DFT results

K2SrCdNiS4 [Cm, no. 8]; N12-SX; largest local spin magnetic moment μ_spin: 1.511 Bohr magnetons
La6IrO12 [R-3, no. 148]; PBEsol+SOC; largest local spin magnetic moment μ_spin: 1.297 Bohr magnetons; max. abs. orbital moment on a single atom: 0.117 Bohr magnetons
Sr2MnTeO6 [Fm-3m, no. 225]; HSE06 (remark: not the ground state); largest local spin magnetic moment μ_spin: 4.369 Bohr magnetons
AgMn2AlO4 [I-42m, no. 121]; mBEEF (remark: not the ground state); largest local spin magnetic moment μ_spin: 4.521 Bohr magnetons
MnCu2SiS4 [Pmn2_1, no. 31]; HSE06; largest local spin magnetic moment μ_spin: 4.469 Bohr magnetons [measured: ordered moment = 4.1 μB (for Mn, 2 K, neutron powder diffraction)]
CaMgVI6 [P312, no. 149], +1% biaxial strain in the (0001) plane; r²SCAN+D3(BJ); largest local spin magnetic moment μ_spin: 2.796 Bohr magnetons; strain energy per atom: 1.191 meV/atom; average in-plane stress (tensile positive): 0.522 GPa
RuAlCl6 [R-3m], +1% uniaxial strain along [0001]; r²SCAN+rVV10 (remark: not the ground state); largest local spin magnetic moment μ_spin: 0.760 Bohr magnetons; strain energy per atom: 0.662 meV/atom; uniaxial normal stress (compression negative): 0.700 GPa
CsNdS2 [P6_3/mmc, no. 194], +3% biaxial strain in the (0001) plane, other dimensions held; PBEsol+SOC; largest local spin magnetic moment μ_spin: 2.882 Bohr magnetons; max. abs. orbital moment on a single atom: 2.010 Bohr magnetons
RbCrF6 [R-3, no. 148], -3.6% biaxial strain in the (0001) plane; mBJ; largest local spin magnetic moment μ_spin: 0.821 Bohr magnetons
YCoF6 [R-3, no. 148]; HLE17; largest local spin magnetic moment μ_spin: 3.141 Bohr magnetons
CuSiO3 [Pmma], +3% uniaxial strain along [010], other dimensions held; r²SCAN+rVV10 (remark: not the ground state); largest local spin magnetic moment μ_spin: 0.696 Bohr magnetons
NaTbO2 [I4_1/amd, no. 141]; PBEsol+U; largest local spin magnetic moment μ_spin: 5.888 Bohr magnetons
K3Pr2YS6 [C2/m]; PBEsol; largest local spin magnetic moment μ_spin: 1.973 Bohr magnetons; E_mix (ref. KPrS2 and KYS2, both R-3m): 5.336 meV/atom
NdHI2 [P6_3/mmc, no. 194], +2.25% shear strain between [11-20] and [0001]; r²SCAN+SOC (remark: doubtful: the cells may be in different spin or electronic states, so their differences needn't come from the stated change); largest local spin magnetic moment μ_spin: 2.756 Bohr magnetons; max. abs. orbital moment on a single atom: 0.611 Bohr magnetons
Ti6WO12 [R-3, no. 148]; r2SCAN (remark: doubtful: two programs disagree under PBEsol); largest local spin magnetic moment μ_spin: 1.136 Bohr magnetons
rhombohedral LaFeO3 [R-3c], +2.4% biaxial strain in the (0001) plane, other dimensions held; HSE06; largest local spin magnetic moment μ_spin: 4.212 Bohr magnetons [measured: unstrained LaFeO3 (orthorhombic perovskite, Pnma): ordered moment = 4.6 μB (for Fe)]
CsRb3Ni2O4 [Amm2, no. 38]; r2SCAN; largest local spin magnetic moment μ_spin: 1.317 Bohr magnetons
cesium sodium iron chloride double perovskite; PBEsol+U; largest local spin magnetic moment μ_spin: 4.149 Bohr magnetons [measured: ordered moment = 3.4 μB (for Fe, 1.5 K, neutron powder diffraction)]
AuFeI4 [I-4]; TASK (remark: not the ground state); largest local spin magnetic moment μ_spin: 3.842 Bohr magnetons
SrNi4O8 [R-3m, no. 166]; HSE06; largest local spin magnetic moment μ_spin: 1.729 Bohr magnetons
Sr3Mg2CoO6 [C2, no. 5]; rev-vdW-DF2; largest local spin magnetic moment μ_spin: 2.382 Bohr magnetons
LaCeTiAlO6 [R3]; HISS; largest local spin magnetic moment μ_spin: 0.951 Bohr magnetons
lithium manganese dioxide [P2/c, no. 13]; PBEsol; largest local spin magnetic moment μ_spin: 3.105 Bohr magnetons [measured: LiMnO2 (Pmmn): ordered moment = 3.69 μB (for Mn, 11 K, neutron powder diffraction)]
FeNbO4 [Pnc2]; TPSS (remark: not the ground state); largest local spin magnetic moment μ_spin: 4.032 Bohr magnetons